[HISS] MgHfBi (I4/mmm, no. 139): elastic constant C33 = 129.5 GPa, elastic constant C44 = 29.50 GPa, Poisson's ratio (Hill average) = 0.283
[r²SCAN] FeCoPd2P2 (P-4m2): elastic constant C33 = 371.6 GPa, elastic constant C44 = 38.95 GPa, Poisson's ratio (Hill average) = 0.347, longitudinal speed of sound in a polycrystal = 5.689 km/s, transverse speed of sound in a polycrystal = 2.752 km/s, elastic Debye temperature = 396.7 K
[WC] Mg6Y2Zr (P6/mmm): elastic constant C33 = 78.38 GPa, elastic constant C44 = 19.56 GPa, Poisson's ratio (Hill average) = 0.246, longitudinal speed of sound in a polycrystal = 5.201 km/s, transverse speed of sound in a polycrystal = 3.017 km/s, elastic Debye temperature = 344.6 K
[PBEsol] Hf6VSb2 (P-62m, no. 189): elastic constant C33 = 160.0 GPa, elastic constant C44 = 83.45 GPa, highest zone-centre vibration of the computed cell = 291.5 cm⁻¹, Poisson's ratio (Hill average) = 0.335, longitudinal speed of sound in a polycrystal = 3.857 km/s, transverse speed of sound in a polycrystal = 1.922 km/s
[PBEsol] BaRh2GeP (I4mm, no. 107): elastic constant C33 = 95.14 GPa, elastic constant C44 = 39.41 GPa, Poisson's ratio (Hill average) = 0.259, longitudinal speed of sound in a polycrystal = 4.518 km/s, transverse speed of sound in a polycrystal = 2.575 km/s, elastic Debye temperature = 313.3 K
[PBEsol] Fe7Co (P-6m2, no. 187): elastic constant C33 = 655.4 GPa, elastic constant C44 = 172.8 GPa, Poisson's ratio (Hill average) = 0.247, longitudinal speed of sound in a polycrystal = 7.819 km/s, transverse speed of sound in a polycrystal = 4.532 km/s, elastic Debye temperature = 699.3 K
[PBEsol] V3C2 (R-3c, no. 167): elastic constant C33 = 458.9 GPa, elastic constant C44 = 165.0 GPa, Poisson's ratio (Hill average) = 0.287, longitudinal speed of sound in a polycrystal = 8.858 km/s, transverse speed of sound in a polycrystal = 4.840 km/s, elastic Debye temperature = 746.3 K
[PBEsol] ScHfTi2Sb2 (I4mm, no. 107): elastic constant C33 = 197.4 GPa, elastic constant C44 = 56.26 GPa, Poisson's ratio (Hill average) = 0.297, longitudinal speed of sound in a polycrystal = 4.881 km/s, transverse speed of sound in a polycrystal = 2.623 km/s, elastic Debye temperature = 321.9 K
[PBEsol] La4ZnAl2 (R-3m, no. 166): elastic constant C33 = 80.37 GPa, elastic constant C44 = 13.84 GPa, Poisson's ratio (Hill average) = 0.334, longitudinal speed of sound in a polycrystal = 3.371 km/s, transverse speed of sound in a polycrystal = 1.685 km/s, elastic Debye temperature = 183.8 K
[PBEsol] WP (P-6m2, no. 187): elastic constant C33 = 546.5 GPa, elastic constant C44 = 190.5 GPa, Poisson's ratio (Hill average) = 0.257, longitudinal speed of sound in a polycrystal = 6.070 km/s, transverse speed of sound in a polycrystal = 3.474 km/s, elastic Debye temperature = 473.6 K; vs observed: WP (Pnma): Debye temperature = 472 K (single crystal, calorimetric, low-temperature specific heat)
[PBEsol] SrMnTeO6 (P312, no. 149): elastic constant C33 = 121.1 GPa, elastic constant C44 = 43.16 GPa, largest spin moment on one atom = 2.491 μB, Poisson's ratio (Hill average) = 0.294, longitudinal speed of sound in a polycrystal = 5.857 km/s, transverse speed of sound in a polycrystal = 3.161 km/s
[PBEsol] Sr6PtBi2 (P-62m, no. 189): elastic constant C33 = 52.22 GPa, elastic constant C44 = 17.32 GPa, Poisson's ratio (Hill average) = 0.287, longitudinal speed of sound in a polycrystal = 2.955 km/s, transverse speed of sound in a polycrystal = 1.616 km/s, elastic Debye temperature = 163.7 K